{"compound": "ordered In₀.₂₅Ga₀.₇₅Se", "space_group": "No. 156", "method": "PBE+D3", "orientationally averaged effective hole mass (harmonic average) [m_e]": 0.165}
{"compound": "RuFe₃Si₄", "space_group": "No. 146", "method": "PBEsol", "mean atomic volume [A^3/atom]": 11.3}
{"compound": "cubic perovskite BZO", "system": "+2.4% equibiaxial strain in (110), other strain components zero", "method": "PBE0@PBE", "computed band gap Eg [eV]": 5.46, "observed": "unstrained BaZrO3 (Pm-3m): band gap = 5.02 eV (powder, diffuse reflectance)"}
{"compound": "ilmenite-type MnSnO3", "space_group": "R-3", "system": "+2.25% shear strain between [11-20] and [0001]", "method": "PBEsol", "remark": "not the ground state", "total magnetic moment per atom [Bohr magnetons per atom]": 1.00}
{"compound": "low quartz (silicon dioxide)", "method": "RPBE", "computed band gap Eg [eV]": 5.96, "observed": "band gap = 8.9 eV (α-quartz)"}
{"compound": "Li₂CuBi", "space_group": "No. 225", "system": "at 8 gigapascals", "method": "r2SCAN+D3(BJ)", "mean density of states in a window of roughly ±0.2 eV centred on EF [states/eV per atom]": 0.278, "average vF [10⁵ m/s]": 7.933}
{"compound": "AuGaO₃", "space_group": "No. 15", "method": "SCAN", "remark": "doubtful: it includes the strain energy of another functional's geometry", "formation energy per atom [eV per atom]": -1.03}
{"compound": "cubic perovskite lanthanum aluminum oxide", "system": "+3% axial strain in the [111] direction", "method": "PET-OMAD-S (machine-learned potential)", "remark": "without LO-TO splitting", "top zone-centre optical mode [cm⁻¹]": 636}